- trigonal Ag2ZrF6 (P-31m): r2SCAN+D3(BJ)-ATM electron effective mass m* 0.65 m₀
- orthorhombic ordered Mg0.25Cd0.75S0.5Te0.5 (Amm2): LDA electron effective mass m* 0.09 m₀
- orthorhombic MgZnGeO4 (Imma): PBEsol electron effective mass m* 0.27 m₀
- CuAu-ordered CuInS2 (P-4m2): r2SCAN electron effective mass m* 0.08 m₀ [measured: CuInS2 (I-42d): electron mass 0.16 m_e]
- tetragonal Al2GeSe (I-42d): PBEsol electron effective mass m* 0.33 m₀
- PbCd2SSe2 (P3m1): r2SCAN electron effective mass m* 0.21 m₀
- triclinic Na2ScInI4Br2 (P-1): r2SCAN (remark: doubtful) electron effective mass m* 1.09 m₀
- Ca6SnS8 (Fm-3m): PBEsol electron effective mass m* 0.33 m₀
- orthorhombic MgGeAs2 (Pna21): mBJ electron effective mass m* 0.45 m₀
- orthorhombic BaCaZnAs2 (Cmc21): mBEEF electron effective mass m* 0.32 m₀
- KGaGeSe2S2 (C2): PBEsol+D3(BJ) electron effective mass m* 0.68 m₀
- rhombohedral Pb3MgS3Se (R3m): r2SCAN electron effective mass m* 0.28 m₀
- Y3Sc2InN6 (P4/mmm): r2SCAN electron effective mass m* 0.27 m₀
- rhombohedral Ba3Bi2O8 (R-3m): AK13 electron effective mass m* 0.55 m₀
- orthorhombic BeCdZn2Se4 (Pmm2): r2SCAN electron effective mass m* 0.15 m₀
- cubic TaRuBi (F-43m): PBEsol electron effective mass m* 0.20 m₀
- monoclinic Cs3LaSc2S6 (Cm): WC (remark: doubtful) electron effective mass m* 0.66 m₀
- orthorhombic La2Y2O4TeSe (Amm2): TM electron effective mass m* 5.24 m₀
- trigonal ordered Cd0.125Hg0.375Zn0.5S (P3m1): r2SCAN electron effective mass m* 0.12 m₀
- rhombohedral YHBrI (R3m): rev-vdW-DF2 electron effective mass m* 0.95 m₀
- tetragonal LiCuInGaTe4 (I-4): r2SCAN electron effective mass m* 0.14 m₀
- orthorhombic Ca2ZnO3 (Immm): r2SCAN+rVV10 electron effective mass m* 0.62 m₀
- rhombohedral SrCd2As2O8 (R-3): r2SCAN electron effective mass m* 0.30 m₀
- Mg2SeTe (R-3m): PBEsol electron effective mass m* 0.24 m₀
- tetragonal K2NaNbSe4 (I-42m): HISS electron effective mass m* 0.84 m₀
- monoclinic SrTa2S5O (Cm): PBEsol electron effective mass m* 0.76 m₀
- rhombohedral ordered Mg0.2Hg0.4Zn0.4Te (R3m): r2SCAN+D3(BJ)-ATM electron effective mass m* 0.07 m₀
- monoclinic InCuSnS3 (P21/m): r2SCAN electron effective mass m* 0.64 m₀
- tetragonal KAgBr2 (P4/nmm): r2SCAN electron effective mass m* 0.31 m₀
- monoclinic ordered WTe1.25Se0.75 (Cm): optB88-vdW (remark: doubtful) electron effective mass m* 0.49 m₀
- rhombohedral Mg6ZnO7 (R-3m): TASK electron effective mass m* 0.60 m₀
- tetragonal PtZnGe4N4 (P42/mcm): optB86b-vdW electron effective mass m* 0.35 m₀